Calculated properties

Calculations on hexagonal Li1 Zn2 [P6/mmm] with DFT (r2SCAN) yield a cell volume per atom of 14.6 Å³/atom.

With DFT (PBE), we obtain for Cu4SSeTe2 [P3m1] a cell volume per atom of 22.1 Å³/atom.

With PET-OMat-S (machine-learned potential), we obtain for MnP-type palladium monosilicide (+1.5% biaxial strain in the (010) plane) a cell volume per atom of 15.1 Å³/atom. Experiment gives unstrained PdSi (Pnma) a volume of 14.51 Å³/atom (diffraction).

Calculations on CeHf [R-3m] with DFT (PBEsol) yield a cell volume per atom of 23.4 Å³/atom.

Calculations on trigonal Ga8 Se7 Te1 [P3m1] (-2.4% biaxial strain in the (0001) plane) with PET-OMat-S+D3(BJ) (machine-learned potential) yield a cell volume per atom of 24.3 Å³/atom.

Calculations on monoclinic Ge1 S1 Se1 [P2<sub>1</sub>/m] with PBE+D3(BJ) yield a cell volume per atom of 20.9 Å³/atom.

With DFT (PBE), we obtain for SrPb3S2Se2 [R-3m] a cell volume per atom of 29.1 Å³/atom.

With PBE+D3(BJ), we obtain for hexagonal Nb3 S8 W1 [P-6m2] (+2% biaxial strain in the (0001) plane) a cell volume per atom of 19.0 Å³/atom.

Calculations on monoclinic Co2 Ni1 Pt1 Si4 [Pm] with DFT-LDA yield a cell volume per atom of 12.2 Å³/atom.

With PBE+U, we obtain for hexagonal Cu2 S1 Se1 [P-6m2] a cell volume per atom of 16.5 Å³/atom.

With rSCAN, we obtain for zinc-blende GaSb [F-43m] a cell volume per atom of 28.8 Å³/atom.

With DFT (PBE), we obtain for cubic B3 N4 Sc1 [P-43m] a cell volume per atom of 7.9 Å³/atom.

With GFN1-xTB (tight binding), we obtain for hexagonal Mo1 S2 Se2 W1 [P-6m2] (-0.5% uniaxial strain along [1-100]) (remark: doubtful: it relaxed to a cell whose proportions differ from the given one's by over 8%) a cell volume per atom of 18.1 Å³/atom.

Calculations on orthorhombic Al8 As1 P7 [Pmm2] (+1% uniaxial strain along [010]) with GFN1-xTB (tight binding) yield a cell volume per atom of 21.5 Å³/atom.

Calculations on orthorhombic Ge1 Se1 Sn1 Te1 [Pmm2] (-0.75% biaxial strain in the (001) plane) with DFT (PBEsol) yield a cell volume per atom of 27.1 Å³/atom.

Calculations on cubic Bi1 Cl6 K2 Rb1 [Fm-3m] (at 1.5 GPa) with DFT (PBEsol) yield a cell volume per atom of 34.3 Å³/atom.